DFT results

Within GGA-PBEsol, Co [Fm-3m] is found to have an a of 3.463 Å, a density of 9.423 g/cm3, a mean nearest-neighbour distance of 2.449 Å and an average distance from Co to its 12 nearest neighbors of 2.449 Å. In experiments on it, a = 3.552 Å (β, fcc, 298 K) and the density is 8.8 g/cm³ (fcc, 298 K).

Within rev-vdW-DF2, Mo2 Se3 Te5 W2 [P3m1] is found to have an a of 3.448 Å and a lattice parameter c of 27.36 Å.

In1 Pd2 Sb1 [P4/mmm] was studied in GGA-PBEsol, where its a equals 4.652 Å and its lattice parameter c equals 3.341 Å.

Within GGA-PBEsol, Mn substituting for Co in Co4 Mo1 W1 [F-43m] (Mn doping level: 25%) is found to have an a of 6.566 Å, an average bond length at the dopant site (6 nearest neighbors) of 2.310 Å and a change in cell volume per atom of 1.679 %.

Mo1 Si6 W2 [C222] was studied in GGA-PBEsol, where its a equals 4.575 Å, its b-axis length equals 7.933 Å and its lattice parameter c equals 6.594 Å.

Within GGA-PBE, Ga substituting for Zn in Ge2 Mg1 O6 Zn1 [R3] (1-in-4 replacement) is found to have an a of 5.054 Å, a lattice parameter c of 14.02 Å, an average bond length at the dopant site (3 nearest neighbors) of 1.975 Å and a change in cell volume per atom of 1.176 %.

Within GGA-PBE, Au1 Pt1 Sn2 [P-3m1] is found to have an a of 4.278 Å and a lattice parameter c of 5.610 Å.

C1 Fe2 Ti1 [Fm-3m] was studied in DFT-LDA, where its a equals 5.273 Å, its density equals 7.773 g/cm3, its mean nearest-neighbour distance equals 2.283 Å and its average distance from C to its 8 nearest neighbors equals 2.283 Å.

Co1 Fe1 Ga1 Mn1 [F-43m] was studied in GGA-PBEsol, where its a equals 5.623 Å. As measured, Co1 Fe1 Ga1 Mn1 (F-43m) has a = 5.811 Å (300 K, powder X-ray diffraction).

Within r²SCAN, Ga1 Lu1 O3 [P6_3cm] is found to have an a of 5.933 Å and a lattice parameter c of 11.62 Å.

Within GGA-PBEsol, Sb substituting for Si in LaRu2Si2 [I4/mmm] (10% Sb) is found to have an a of 4.219 Å, a lattice parameter c of 9.980 Å, an average bond length at the dopant site (4 nearest neighbors) of 2.557 Å and a change in cell volume per atom of 2.356 %.

Within rev-vdW-DF2, Cr substituting for V in HfVS4 [P-3m1] (1 in 4) is found to have an a of 3.465 Å, a lattice parameter c of 11.28 Å, an average bond length at the dopant site (6 nearest neighbors) of 2.398 Å and a change in cell volume per atom of -0.044 %.